At the MS-PBEl level, SrMgNiPdSi2 (space group #8) shows a calculated electronic band gap of 0.00 eV.
According to r2SCAN+D3(BJ), IrSi (space group #14) (remark: doubtful: it includes the strain energy of another functional's geometry) has a ΔHf of -0.70 eV/atom. In the lab, IrSi (Pnma) shows a formation enthalpy of -128 kJ/mol (298 K).
According to PBEsol, MgZnMo2O8 (space group P2) has a static εr of 18.0.
According to MACE-MPA-0 (machine-learned potential), Ta3CaN (space group #63) has a GH of 37.12 GPa, a Young's modulus E in the Hill approximation of 101.6 GPa, a νH of 0.368, a polycrystalline longitudinal sound velocity of 3.893 km/s, a transverse sound velocity vt of the polycrystalline aggregate of 1.777 km/s and a θD from elastic constants of 232.5 K.
According to r2SCAN, Li2PbCrO4 (space group I-42m) (remark: doubtful: the cell is unstable against strain in DFT) has a bulk modulus of 90 GPa.
At the HSE06 level, columbite-type SnO2 (ε_biax = -3% in the (100) plane) shows a calculated Eg (direct) of 3.266 eV, a hole effective mass (harmonic mean over directions) of 1.504 m₀ and a 50th-percentile optical transition energy of 11.21 eV. Measurements on SnO2 (Pbcn) find a band gap of 3.74 eV (film, optical transmission).
At the r2SCAN level, MnP-type MoAs (+4.5% shear, axes [001] and [010]) shows a DOS near EF (about ±0.2 eV) of 0.547 states/eV per atom, a strain energy Es of 6.754 meV/atom and a shear stress component of 2.837 GPa.
At the rVV10 level, AuCu3-type PuAl3 (ε_biax = +4.5% in the (001) plane) shows a magnetic moment of 0.00 Bohr magnetons per atom.
According to PET-OMat-S (machine-learned potential), ordered Sr0.2Ca0.8Ag (space group #123) (ε_biax = -1% in the (001) plane) has a strain energy Es of 0.713 meV/atom and a half-trace of the in-plane stress tensor (compression negative) of -0.427 GPa.
According to HSE06, FeIr4Al3 (space group #123) has a lowest ω_opt(Γ) (< 0 if imaginary) of 118.6 cm⁻¹.
According to PBEsol, Cr2Co3Sn2 (space group #160) has a crystal density of 8.808 g cm⁻³, a mean nearest-neighbour distance of 2.482 Å, an a of 4.126 Å, a lattice parameter c of 19.88 Å and a Cr-site bond distance averaged over the first neighbor shell of 2.628 Å.
At the HSE06 level, ZnO (space group P3m1) (+1.2% biaxial strain in the (0001) plane) shows a calculated Eg (direct) of 2.439 eV and a 50th-percentile optical transition energy of 10.07 eV. In the lab, unstrained ZnO (P63mc) shows a band gap of 3.37 eV (300 K).
At the PET-OMat-S (machine-learned potential) level, CsKWBr6 (space group #216) (remark: without LO-TO splitting) shows a highest Γ-point phonon frequency of 200 cm⁻¹.
According to vdW-DF2, Fe2InSi (space group #123) has a DOS near EF (about ±0.2 eV) of 0.937 states/eV per atom, a mean carrier speed at the Fermi energy of 2.555 10⁵ m/s, a spin polarization P close to the Fermi level of -51.30 % and a largest on-site spin moment of 0.796 μB.
According to OFR2, Cs2ZnCl3F2 (space group #38) has a DOS near EF (about ±0.2 eV) of 1.061 states/eV per atom.
According to rVV10, C20H17N3O3 (space group #1) (at 1.5 gigapascals) has a distance from C to its farthest first-shell neighbor of 1.505 Å and a relative volume change of -8.116 %.